DFT results

Formula  Space group  System  observed  Method  Remark  Result
Mg5PdIn2  I4/mmm  -0.5% biaxial strain in the (001) plane  -  CHGNet 0.3.0 (machine-learned potential)  -  volume 20.4 Å³/atom
CuAl3As2Se2  P-4m2  -  -  r²SCAN  doubtful  mean electron effective mass 0.44 m_e
Li12As2BiP  Imm2  uniaxial [010] strain of -3.6%  -  PET-OMAD-S (machine-learned potential)  -  volume 16.0 Å³/atom
Ti5Cr3  P4/mmm  -  -  PET-OMat-S (machine-learned potential)  -  bulk modulus 112 GPa
4H-SnS2  -  uniaxial [11-20] strain of +1%  -  HSE06+D3  -  mean transverse strain -0.238 %
ZnAl4As4S  R3m  -  -  r²SCAN  -  mean electron effective mass 0.34 m_e
Ge3S4Te2  C2/m  -  -  HSE06+D3(BJ)  -  theoretical band gap 0.00 eV
Fe5CoPd6  Immm  -  -  GAM  doubtful: it includes the strain energy of another functional's geometry  formation energy -0.05 eV/atom
Cd3Y4Fe2  P2/m  ↑↓↑↓ spin stacking of (010) planes  -  r²SCAN  doubtful: it includes the strain energy of another functional's geometry  energy relative to the ferromagnetic start 183.0 meV per Fe atom
K3TeO3F3  R3  -  -  r²SCAN+D3(BJ)  doubtful: it includes the strain energy of another functional's geometry  formation energy -2.23 eV/atom
Pd4In3  R-3  -  -  PET-OMAD-S (machine-learned potential)  -  formation energy -0.52 eV/atom
PtHg4Cu3  Pmmm  -  -  r²SCAN  -  density of states within about 0.2 eV of the Fermi level 0.281 states/eV per atom
Mn2AgAl3  P4/mmm  -  -  PBEsol+SOC  -  density of states within about 0.2 eV of the Fermi level 0.500 states/eV per atom; largest spin moment on one atom 2.083 μB; largest orbital moment on one atom, in size 0.030 μB
NbCo3  I4/mmm  at a pressure of 3 GPa  -  GGA-PBEsol  -  orbital moment of the most magnetic element 0.032 μB
BaCa3O4  Cmmm  -  -  rigid-ion Morse (force field)  -  volume 15.2 Å³/atom
AuZnI3  C2/m  lattice parameters set to InZnI3 values  -  HSE  doubtful: a control may not isolate what it is meant to, or may not be quite as described  theoretical band gap 3.28 eV
W3MoSi2  Fmm2  -  -  PET-MAD-S 1.6 (machine-learned potential)  -  volume 14.4 Å³/atom
Sc2In2As3F3  C2  lattice parameters set to Sc2In2P3F3 values  -  r²SCAN  -  onset of strong absorption (10 per μm) 1.603 eV; reflectance at 589 nm 37.56 %; refractive index at 589 nm 3.678; extinction coefficient at 589 nm 1.296; refractive index at 193 nm 1.331; extinction coefficient at 193 nm 1.560
ScGeNO2  Imma  -  -  TM  -  formation energy -1.80 eV/atom
Si  C2/m  +2.4% equibiaxial strain in (010)  unstrained Si (phase not stated): band gap = 1.12 eV (near room temperature)  rSCAN  -  theoretical band gap 0.69 eV
TiPt3Au2  Cmmm  -  -  GGA-PBEsol  without LO-TO splitting  highest zone-center phonon frequency 233 cm-1
Au2AsPO8  P-4  -  -  TM  -  formation energy -0.99 eV/atom
Sn2Ge3Se5  Immm  -3% equibiaxial strain in (001)  Sn0.40Ge0.60Se (Pnma): band gap = 1.05 eV (nanostructure, diffuse reflectance)  HSE  -  theoretical band gap 0.00 eV
HgMn3S2Te2  R3m  -  -  MACE-MPA-0 (machine-learned potential)  -  formation energy -0.30 eV/atom